DFT results

## Li2HfTeO6 [R3], neutral missing O atom (4-fold site), 70-atom cell
HSE06 results
theoretical largest energy gap near the Fermi level: 3.787 eV
theoretical electronic gap between occupied and empty levels: 3.787 eV
lab value: undoped Li2HfTeO6 (R3): band gap 3.98 eV (powder)

## stannic sulfide (SnS2) [Fd-3m], Ge incorporated on the Sn sublattice, 1 in 16
HSE06 results
theoretical largest energy gap near the Fermi level: 2.015 eV
theoretical electronic gap between occupied and empty levels: 2.015 eV
lab value: undoped SnS2 (2H, P-3m1): band gap 2.2 eV (indirect)

## RbScS2O8 [P-3]
HSE06 results
theoretical largest energy gap near the Fermi level: 6.228 eV
theoretical electronic gap between occupied and empty levels: 6.228 eV

## B3P2Sb [Imm2], Ga incorporated on the B sublattice (next to 3 P and 1 Sb), 1 in 27
DD-PBE0 results
theoretical largest energy gap near the Fermi level: 1.083 eV
theoretical electronic gap between occupied and empty levels: 1.083 eV

## ordered GeS0.5Se1.5 [Cm], I incorporated on the Se sublattice (site 1 of 3), 1 in 18
r²SCAN+rVV10 results
theoretical largest energy gap near the Fermi level: 1.026 eV
theoretical electronic gap between occupied and empty levels: 0.000 eV

## ordered Si0.5Ge0.5 [P4_122], neutral Si antisite on the Ge site, 64-atom cell
DSH results
theoretical largest energy gap near the Fermi level: 0.953 eV
theoretical electronic gap between occupied and empty levels: 0.953 eV
lab value: Si0.5Ge0.5 (alloy, amorphous): optical gap 1.43 eV (film, hydrogenated a-Si,Ge:H, about 50 at.% Ge, magnetron sputtered, Tauc plot)

## MgLa2PtO6 [P2_1/c]
PBEsol results
theoretical largest energy gap near the Fermi level: 2.185 eV
theoretical electronic gap between occupied and empty levels: 2.185 eV

## Be3HgZn2Te6 [P3m1], neutral missing Be atom (site 2 of 3), 36-atom cell
PBEsol results
theoretical largest energy gap near the Fermi level: 0.773 eV
theoretical electronic gap between occupied and empty levels: 0.000 eV

## ordered Mg0.25Cd0.5Hg0.25S [Pm], Ag incorporated on the Mg sublattice, 1 in 4
PBEsol+D3 results
theoretical largest energy gap near the Fermi level: 0.993 eV
theoretical electronic gap between occupied and empty levels: 0.000 eV

## KFeFCl2 [P4/mmm]
MS0 results
remark: doubtful
theoretical largest energy gap near the Fermi level: 1.892 eV

## SrCaNI [R3m], Bi incorporated on the Ca sublattice, 1 in 7
HSE06 results
theoretical largest energy gap near the Fermi level: 1.292 eV
theoretical electronic gap between occupied and empty levels: 0.974 eV
cell spin magnetic moment: 1 Bohr magnetons
maximum local spin moment: 0.121 Bohr magnetons

## Sr2CoReO6 [P21/c], Cl substituting for O (site 1 of 3), 1 in 24
r²SCAN+rVV10 results
remark: not the ground state; doubtful
theoretical largest energy gap near the Fermi level: 0.216 eV
theoretical electronic gap between occupied and empty levels: 0.216 eV